DFT results

1. tetragonal LaAg₃Sb₂ (No. 139): r2SCAN+rVV10 ΔHf -0.5 eV per atom
2. orthorhombic AgNiPS₄ (No. 62): r2SCAN+rVV10 ΔHf -0.3 eV per atom
3. orthorhombic BaNi₂Cl₆ (No. 62): r2SCAN+U ΔHf -1.6 eV per atom
4. orthorhombic SrLa₂GeO₆ (No. 33), no spin: r2SCAN+U V/N 14 Å3/atom
5. tetragonal Mo₂CrSi₂ (No. 127): DFT (r2SCAN) bulk modulus B0 203 GPa
6. cubic Al(N₃)₃ (No. 221): derived from G0W0 from HSE06 ΔEg (G₀W₀ − HSE06) 2.51 eV
7. (011̄1)-oriented trigonal Ba(IO₃)₂ surface (No. 147): DFT (r2SCAN) ionisation energy 6.8 eV
8. FeAlB (Cmcm), double counting: fixed, bands: r2scan, kelvin: 600: r2SCAN+DMFT at 600 K with a fixed double counting, paramagnetic DMFT spectral gap in the paramagnetic state 0.0 eV, largest persistent on-site moment along one axis in the paramagnetic DMFT solution 0.70 Bohr magnetons, highest DMFT-calculated instantaneous local moment along the quantization axis 1.76 Bohr magnetons
9. (010)-oriented monoclinic VPd₃S surface (No. 9): DFT (r2SCAN) surface energy γ 0.6 J m-2
10. L12 Mg₃Sn: DFT (r2SCAN) V/N 22 Å3/atom
11. Cu2Te (R-3m): r2SCAN+rVV10 net spin moment 0.0 μ_B/atom
12. WCuSi2 (P63/mmc): DFT (r2SCAN) ΔHf 0.1 eV per atom
13. tetragonal VCr₂Cu (No. 129): DFT (r2SCAN) net spin moment 0.0 μ_B/atom
14. cubic Mg₆RuO₈ (No. 225): hybrid DFT (HSE06) theoretical minimum vertical gap between the valence and conduction bands 2.08 eV
15. trigonal Sc₃N₂ (No. 164), no spin: DFT (r2SCAN) crystal density 3.82 g/cm3, crystal binding energy relative to isolated atoms 6.08 eV per atom, D(EF) 0.323 per eV per atom
16. monoclinic V₂AlAs₃ (No. 4): r2SCAN+rVV10 V/N 18 Å3/atom
17. triclinic MnInGaAlO₆ (No. 1): DFT (r2SCAN) net moment per magnetic atom from an unconstrained noncollinear calculation 0.00 Bohr magnetons
18. tetragonal LaAl₂ (No. 131): DFT (r2SCAN) crystal density 4.15 g/cm3, formation energy ΔEcp relative to the most competing phases 30 meV per atom, crystal binding energy relative to isolated atoms 4.22 eV per atom, D(EF) 0.60 per eV per atom; vs measured: LaAl2 (Fd-3m): density = 4.74 g/cm³ (X-ray density)
19. cubic Sc₂CdGa (No. 225): DFT (r2SCAN) crystal density 5.60 g/cm3, crystal binding energy relative to isolated atoms 3.47 eV per atom, D(EF) 0.714 per eV per atom
20. tetragonal TaNb₇Mn₁₆Sn₈ (No. 107): DFT (r2SCAN) net spin moment 1.4 μ_B/atom
21. orthorhombic HfAlB₄ (No. 55): DFT (r2SCAN) ΔHf -0.4 eV per atom
22. monoclinic Bi₂SnS₅ (No. 11): DFT (r2SCAN) crystal density 5.59 g/cm3, formation energy ΔEcp relative to the most competing phases 20 meV per atom, crystal binding energy relative to isolated atoms 3.26 eV per atom
23. ZnMo2O4 (Fd-3m): r2SCAN+U ΔHf -1.9 eV per atom
24. (100)-oriented tetragonal FeS₂ surface (No. 122): r2SCAN+rVV10 surface energy γ 0.2 J m-2
25. trigonal NaIn₄Bi₃ (No. 164): r2SCAN+rVV10 elastic shear modulus 11 GPa, Young's modulus E 28 GPa
26. monoclinic Co₂Au₂Se₅ (No. 10): r2SCAN+rVV10 ΔHf -0.2 eV per atom
27. MnO (R-3m): r2SCAN+U bulk modulus B0 159 GPa; vs measured: MnO (Fm-3m): bulk modulus = 144 GPa (298 K, isothermal)
28. monoclinic Mn₂Au₃Si (No. 4): DFT (r2SCAN) (remark: the magnetic order is undecided) net spin moment 1.1 μ_B/atom
29. Ir2O3 (R-3c): DFT (r2SCAN) crystal density 13.06 g/cm3, crystal binding energy relative to isolated atoms 5.03 eV per atom
30. tetragonal MnWO₄ (No. 109): r2SCAN+U largest site-resolved magnetic moment 4.07 Bohr magnetons, magnetization 0.00 T, lowest energy among non-FM spin configurations, referenced to FM -11.7 meV per magnetic atom; vs measured: MnWO4 (wolframite, monoclinic P2/c): ordered moment = 4.5 μB (for Mn, 9 K, neutron diffraction)
31. triclinic Li₂Hg₂O₂(O₂) (No. 2): DFT (r2SCAN) net spin moment 0.0 μ_B/atom
32. (110)-oriented tetragonal MnGeO₄ surface (No. 109): r2SCAN+U surface energy γ 1.3 J m-2